{"compound": "Sr4HfCoO8", "space_group": "Cmmm", "system": "neutral Sr vacancy (site 2 of 2), 28-atom cell, from the pure elements", "method": "r2SCAN", "remark": "doubtful", "formation energy [eV]": 8.5}
{"compound": "ZrSe2", "space_group": "R-3m, #166", "system": "nanosheet, 4-layer slab", "method": "TASK", "electron affinity [eV]": 4.9, "experiment": "ZrSe2 (P-3m1): electron affinity 5.02 eV ((001) face, photoemission threshold minus known band gap)"}
{"compound": "Hg2OCl", "space_group": "P-1, #2", "system": "In on the Hg site (InHg) (2-fold site), 1 of 16 replaced", "method": "r2SCAN", "remark": "doubtful", "substitution energy [eV]": -0.9}
{"compound": "Be3HgS4", "space_group": "P-43m, #215", "method": "PBEsol", "hole mass (harmonic mean over directions) [m_e]": 0.542, "shear modulus (Hill average) [GPa]": 39.99, "Young's modulus (Hill average) [GPa]": 103.9, "elastic constant C11 [GPa]": 126.3, "elastic constant C12 [GPa]": 66.07, "elastic constant C44 [GPa]": 48.35}
{"compound": "Pd2Al", "space_group": "Pnma, #62", "system": "(1 0 0) facet, 8.1 Å slab", "method": "HSE06", "work function [eV]": 4.2}
{"compound": "Ni2AgSn4", "space_group": "C2/m, #12", "method": "HSE06", "calculated band gap [eV]": 0.0}
{"compound": "delafossite AgAlO2", "space_group": "R-3m, #166", "system": "Zn on the Al site (ZnAl), 1 of 7 replaced", "method": "SevenNet-0 (machine-learned potential)", "substitution energy [eV]": 4.9}
{"compound": "K3NaCu2P2", "space_group": "Pm, #6", "system": "Cs on the K site (CsK) (site 2 of 3), 1 of 12 replaced", "method": "HSEsol", "calculated widest gap near the Fermi level [eV]": 1.585, "calculated gap between filled and empty levels [eV]": 1.585}
{"compound": "Ti2WC2", "space_group": "R3m, #160", "system": "Nb on the Ti site (NbTi) (3-fold site), 1 of 14 replaced", "method": "r2SCAN+SOC", "density of states within about 0.4 eV of the Fermi level [states/eV per atom]": 0.271}
{"compound": "Fe2Co3Pt2Ni", "space_group": "C2, #5", "system": "Li on the Ni site (LiNi), 1 of 4 replaced", "method": "r2SCAN", "density of states within about 0.4 eV of the Fermi level [states/eV per atom]": 0.709, "spin polarisation near the Fermi level [%]": -64.17, "net spin moment of the cell [μB]": 50.11, "largest spin moment on one atom [μB]": 3.087}
{"compound": "chalcopyrite AgAlS2", "system": "Ni on the Ag site (NiAg), 1 of 8 replaced", "method": "r2SCAN", "lattice constant a [Å]": 5.678, "lattice constant c [Å]": 10.32, "mean distance from the doped site to its 4 nearest neighbours [Å]": 2.352, "change in volume per atom [%]": -2.074}
{"compound": "InGa2PSb2", "space_group": "Cm, #8", "system": "(0 1 0) facet, 4.2 Å slab", "method": "PBEsol", "electron affinity [eV]": 3.8}